Computed values

CaSrHf2O6 (P4/mmm), at 12 GPa by SevenNet-l3i5 (machine-learned potential) → mean atomic volume 13.2 A^3/atom
In2AlP2Sb (I4mm) by PET-OMat-S (machine-learned potential) → lowest Γ-point phonon frequency excluding acoustic modes (imaginary reported as negative) 38.50 cm⁻¹
HfV4C3 (P63/mmc), at 7.5 GPa by r²SCAN → length of lattice vector a 2.913 angstrom, unit-cell parameter c 23.58 angstrom, density 8.017 g/cm³, nearest-neighbor distance averaged over all atoms 2.135 angstrom, minimum first-shell distance around C 1.987 angstrom, maximum first-shell C–neighbour separation r_max 2.075 angstrom
hexagonal yttrium oxide (P6/mmm), initialized in the P-62m phase by PBE → formation energy from the elements -3.40 eV atom⁻¹; vs lab value: Y2O3 (cubic, Ia-3): formation enthalpy -455.4 kcal/mol, or -3.95 eV/atom (298 K)
wurtzite silver iodide by GFN1-xTB (tight binding) → mean atomic volume 36.0 A^3/atom; vs lab value: volume 34.03 Å³/atom (diffraction)
zinc-blende GaAs (F-43m) by LDA → incompressibility 75 GPa; vs lab value: bulk modulus 75 GPa (cubic)
orthorhombic Sr₆SiGeO₂ (Pmma), (001) in-plane biaxial strain of +2.4% by PBE → length of lattice vector a 10.42 angstrom, unit-cell parameter b 7.337 angstrom, unit-cell parameter c 7.113 angstrom, density 4.022 g/cm³, nearest-neighbor distance averaged over all atoms 2.713 angstrom, minimum first-shell distance around Ge 3.171 angstrom
Zn3SeTe2 (P3m1) by PBEsol → incompressibility 54 GPa